Simulation summary

compound	space group	system	method	remark	result	expt.
β-Si3N4	-	-	DFT-PBEsol	-	G_VRH 117.9 GPa; E_Hill 304.3 GPa; elastic stiffness constant C11 407.5 GPa; elastic stiffness constant C12 190.4 GPa; elastic stiffness constant C13 113.5 GPa	shear modulus 123 GPa (β), Young's modulus 300 GPa (β, ceramic), C11 433 GPa (single crystal, Brillouin scattering), C12 195 GPa (single crystal, Brillouin scattering), C13 120 GPa (β)
Cu3NiSb3As5	Pm	-	PET-OMat-S (machine-learned potential)	-	G_VRH 25.81 GPa; E_Hill 70.29 GPa	-
rock-salt AlN	-	-	PET-MAD-S 1.6 (machine-learned potential)	-	G_VRH 202.0 GPa; E_Hill 468.8 GPa; elastic stiffness constant C11 388.4 GPa; elastic stiffness constant C12 150.7 GPa; elastic stiffness constant C44 288.3 GPa; polycrystalline Poisson's ratio ν (Hill average) 0.160	AlN (P63mc): shear modulus 131 GPa, Poisson's ratio 0.25 (ceramic, hot-pressed); AlN (hexagonal, P63mc): Young's modulus 350 GPa (ceramic)
YHfN2	P4/mmm	-	PET-OMat-S (machine-learned potential)	-	G_VRH 143.4 GPa; E_Hill 348.2 GPa; elastic stiffness constant C11 373.2 GPa; elastic stiffness constant C12 139.2 GPa; elastic stiffness constant C13 91.26 GPa; elastic stiffness constant C33 437.4 GPa	-
B4N3P	P-6m2	-	GFN1-xTB (tight binding)	doubtful: it relaxed to a cell whose proportions differ from the given one's by over 8%	G_VRH 45.76 GPa; E_Hill 121.4 GPa; elastic stiffness constant C11 598.4 GPa; elastic stiffness constant C12 336.6 GPa; elastic stiffness constant C13 8.39 GPa; elastic stiffness constant C33 20.28 GPa	-
MgSnN2	P3m1	fixed MgGeN2 cell	DFT-PBE	-	G_VRH 48.44 GPa; E_Hill 135.4 GPa; elastic stiffness constant C11 316.5 GPa; elastic stiffness constant C12 195.9 GPa; elastic stiffness constant C13 161.0 GPa	-
half-Heusler LiZnAs	F-43m	-	PBEsol+D3	-	G_VRH 43.94 GPa; E_Hill 106.7 GPa; elastic stiffness constant C11 108.6 GPa; elastic stiffness constant C12 39.01 GPa; elastic stiffness constant C44 51.34 GPa	-
ordered Sc0.75Al0.25N	Pmmm	-	PET-OMat-S (machine-learned potential)	-	G_VRH 149.2 GPa; E_Hill 360.3 GPa; polycrystalline Poisson's ratio ν (Hill average) 0.207; longitudinal sound velocity v_l (polycrystalline) 9.847 km/s; isotropic aggregate V_S 5.983 km/s; Debye temperature Θ_D from the average sound velocity 889.0 K	-
ordered LiMg0.5Cd0.5	P63/mmc	-	PET-MAD-S 1.6 (machine-learned potential)	-	G_VRH 5.67 GPa; E_Hill 15.93 GPa; elastic stiffness constant C11 51.59 GPa; elastic stiffness constant C12 43.11 GPa; elastic stiffness constant C13 5.04 GPa; elastic stiffness constant C33 48.82 GPa	-
TlGaSb2	P-4m2	-	DFT-PBEsol	-	G_VRH 19.87 GPa; E_Hill 51.61 GPa; elastic stiffness constant C11 72.05 GPa; elastic stiffness constant C12 22.89 GPa; elastic stiffness constant C13 33.24 GPa; elastic stiffness constant C33 61.33 GPa	-
CuGaO2	P3m1	-	SevenNet-0 (machine-learned potential)	-	G_VRH 18.15 GPa; E_Hill 51.64 GPa; elastic stiffness constant C11 146.4 GPa; elastic stiffness constant C12 106.8 GPa; elastic stiffness constant C13 87.06 GPa; elastic stiffness constant C33 150.3 GPa	-
KSbS2	R-3m	-	DFT (LDA)	-	G_VRH 27.71 GPa; E_Hill 70.32 GPa; elastic stiffness constant C11 91.64 GPa; elastic stiffness constant C12 26.99 GPa; elastic stiffness constant C13 35.41 GPa	-
ZrSiC2	P63mc	-	SevenNet-l3i5 (machine-learned potential)	-	G_VRH 44.71 GPa; E_Hill 121.5 GPa; elastic stiffness constant C11 245.8 GPa; elastic stiffness constant C12 107.3 GPa; elastic stiffness constant C13 89.00 GPa; elastic stiffness constant C33 231.4 GPa	-
TaNb5As2P4	Imm2	-	SevenNet-0 (machine-learned potential)	-	G_VRH 62.29 GPa; E_Hill 167.1 GPa; polycrystalline Poisson's ratio ν (Hill average) 0.341; longitudinal sound velocity v_l (polycrystalline) 5.841 km/s; isotropic aggregate V_S 2.869 km/s; Debye temperature Θ_D from the average sound velocity 374.5 K	-
Re3Mn3Pt2	P-6m2	-	PET-OMat-S (machine-learned potential)	-	G_VRH 118.9 GPa; E_Hill 310.2 GPa; elastic stiffness constant C11 397.9 GPa; elastic stiffness constant C12 195.4 GPa; elastic stiffness constant C13 177.4 GPa; elastic stiffness constant C33 492.4 GPa	-
ordered InSe0.5S0.5	R3m	-	PET-OMAD-S+D3(BJ) (machine-learned potential)	-	G_VRH 18.57 GPa; E_Hill 47.48 GPa; elastic stiffness constant C11 74.61 GPa; elastic stiffness constant C12 29.60 GPa; elastic stiffness constant C13 22.61 GPa; elastic stiffness constant C33 40.16 GPa	-